- In₂TeSe₄ (I4/m, #87): DD-RSH-CAM with spin-orbit coupling calculated energy band gap 2.19 eV
- Fe6NiGaN2 (Fm-3m): r²SCAN cell volume per atom 10.8 Å3/atom
- hexagonal gadolinium trichloride: r²SCAN+U, at the ground state's structure predicted Ce³⁺ 5d level position below the host CBM 0.21 eV
- Nb₇TiSi₈O₃₂ (I4̄2m, #121): r²SCAN (remark: the magnetic order is undecided) magnetic moment per atom 0.15 μB per atom
- Pt₁₃B₂ (P1̄, #2), Heᵢ: r²SCAN binding energy of a single interstitial He atom -3.10 eV, partial atomic volume of a single added He atom 8.0 Å3, He-induced change in net cell magnetic moment (one atom added) 0.00 μB
- perovskite SrIrO3 (Pnma), neutral O vacancy: GGA-PBEsol change in total supercell magnetisation on introducing a vacancy 0.00 μB
- Bi₂Te₄O₁₁ (P2₁/c, #14): r²SCAN cell volume per atom 15.6 Å3/atom; vs experimental value: volume 15.40 Å³/atom (diffraction)
- Sn₄Ni₁₅Hf (P4/mmm, #123): r²SCAN magnetic moment per atom 0.00 μB per atom
- Ca4Fe3CrO10 (P21/c): r²SCAN+U ΔEf -2.54 eV/atom
- B2 nickel monosilicide(110) slab, no spin: r²SCAN workfunction 4.74 eV; vs experimental value: NiSi (Pnma): work function 4.84 eV (approximate value)
- Tm2Rh3Al9H2 (Cmcm), no spin: r²SCAN ΔEf -0.78 eV/atom
- AlGeO₃ (P3̄1m, #162): r²SCAN hydrogenic acceptor ionization energy EA 322.0 meV, effective Bohr radius of a hydrogenic acceptor 3.0 Å, hydrogenic donor binding energy 129.6 meV, aB* of a hydrogen-like donor 7.2 Å, static dielectric constant for point-charge screening 7.8